Simulation summary

Task: estimate the AM05 result for In4AlGaAs4Sb2 [P3m1] ([1-100] axis strained uniaxially by -1.6%).
Answer: calculated band gap 0.00 eV

Q: What does PBE+D3(BJ) give for TiReS3Se [P3m1] (under biaxial strain of -3% in the (0001) plane, other dimensions fixed)?
A: The calculated band gap is 0.00 eV.

Task: estimate the GW (G0W0@PBEsol) result for GaB2N3 [Imm2] (+0.8% biaxial strain parallel to (001)).
Answer: calculated band gap 4.27 eV

Q: What does PBE+D3(BJ) give for InGa3Se2S2 [P3m1]?
A: The calculated band gap is 0.84 eV.

Q: What does DFT-LDA give for MgAgP [P-62m]?
A: The calculated band gap is 0.00 eV.

Task: estimate the r2SCAN meta-GGA result for ZnSnO3 [C2/m] ([010] axis strained uniaxially by +1.2%).
Answer: calculated band gap 1.47 eV
As measured, ZnSnO3 (phase not stated) has a band gap of 3.5 eV (1e+20 carriers per cm³).

Q: What does WC give for a two-dimensional crystal of GeSSe (remark: doubtful: the gap is so narrow that the bands may be crossed or inverted)?
A: The calculated band gap is 0.06 eV.

Q: What does DFT (PBE) give for wurtzite InP [P6_3mc] ([0001] axis strained uniaxially by +4.5%)?
A: The calculated band gap is 0.16 eV.
Experimentally, InP (P63mc) has a band gap of 1.42 eV (nanostructure, 300 K, photoluminescence).

Task: estimate the WC result for W2NbGeSi5 [Cm].
Answer: calculated band gap 0.00 eV

Task: estimate the PBEsol0 result for ordered Ge0.3Si0.7 [Imm2] (at a pressure of 4 GPa).
Answer: calculated band gap 1.51 eV
In experiments on Ge0.3Si0.7 (alloy, amorphous), the optical gap is 1.55 eV (film, hydrogenated (a-Si1-xGex:H), glow discharge).

Q: What does DFT (PBEsol) give for a sheet of SnNb2Se6?
A: The calculated band gap is 0.00 eV.

Q: What does optB88-vdW give for MoReS2Se2 [P3m1] (at 4.5 GPa)?
A: The calculated band gap is 0.00 eV.

Task: estimate the HSE06@PBE result for CaZn3O4 [I-42m] ([100] axis strained uniaxially by +1%).
Answer: calculated band gap 3.14 eV

Q: What does DFT (PBEsol) give for Cu4BiAs [P4mm]?
A: The calculated band gap is 0.00 eV.

Q: What does PBE0 give for RbSnBr3 [Pm-3m] (+0.5% biaxial strain parallel to (111))?
A: The calculated band gap is 2.13 eV.

Q: What does r2SCAN meta-GGA give for Hf2Sn2S7Te [Cm] (at a pressure of 4 GPa)?
A: The calculated band gap is 0.21 eV.

Q: What does DFT (PBE) give for LaScO3 [P6_3/mmc] ([0001] axis strained uniaxially by +2%)?
A: The calculated band gap is 3.29 eV.
As measured, unstrained LaScO3 (Pnma) has a band gap of 6.0 eV (onset of optical conductivity).

Task: estimate the GW (G0W0@PBEsol) result for ordered MgS0.5Se0.5 [P-4m2] (+1.2% biaxial strain parallel to (001)).
Answer: calculated band gap 4.19 eV

Q: What does DFT (PBE) give for Sr2NiCoO6 [P4/mmm] (-1.2% biaxial strain parallel to (100))?
A: The calculated band gap is 0.00 eV.

Task: estimate the GW (G0W0@PBE) result for C3Si [P-4m2].
Answer: calculated band gap 2.13 eV

Task: estimate the HSE06@PBE result for Mg4ZrSnO8 [P2/m] (+4.5% biaxial strain in the (001) plane, other dimensions held).
Answer: calculated band gap 4.51 eV

Task: estimate the DFT (PBEsol) result for SrPbTi2O6 [I-42m] (fixed SrCaTi2O6 cell).
Answer: calculated band gap 1.72 eV
In experiments on Pb0.5Sr0.5TiO3 (alloy), the optical gap is 3.55 eV (film).

Task: estimate the RPBE result for defect chalcopyrite CdGa2Te4 (+2.4% biaxial strain parallel to (001)).
Answer: calculated band gap 1.35 eV

Task: estimate the RPBE result for Mg2HfSiO6 [R3].
Answer: calculated band gap 5.00 eV

Q: What does PBE+D3(BJ) give for WMo3S4Se4 [P3m1] ([11-20] axis strained uniaxially by +1.5%)?
A: The calculated band gap is 0.46 eV.

Task: estimate the PBE0@PBE result for hexagonal Ge2Sb2Te5 [P-3m1] (sheared by +5.4% between the [11-20] and [0001] axes) (remark: doubtful: the k-points may have missed a band edge, or a crossing of bands).
Answer: calculated band gap 1.00 eV
Experiment gives unstrained Ge2Sb2Te5 (hexagonal, P-3m1) an optical gap of 0.5 eV.

Task: estimate the GLLB-SC result for GaN [P6_3/mmc].
Answer: calculated band gap 2.76 eV
In the lab, GaN (wurtzite, P63mc) shows a band gap of 3.39 eV (298 K).

Task: estimate the HSEsol result for CdI2-type HfSe2 (under biaxial strain of +3% in the (0001) plane, other dimensions fixed).
Answer: calculated band gap 1.07 eV
As measured, unstrained HfSe2 (P-3m1) has a band gap of 1.1 eV.

Q: What does r2SCAN meta-GGA give for full-Heusler AlTaFe2?
A: The calculated band gap is 0.70 eV.

Q: What does HSE06@PBE give for Pb4HfZrSn2O12 [Amm2]?
A: The calculated band gap is 3.44 eV.

Q: What does DFT-LDA give for MnAl [P4/mmm]?
A: The calculated band gap is 0.00 eV.

Q: What does GLLB-SC give for ordered Ge0.75Si0.25O2 [P2]?
A: The calculated band gap is 4.80 eV.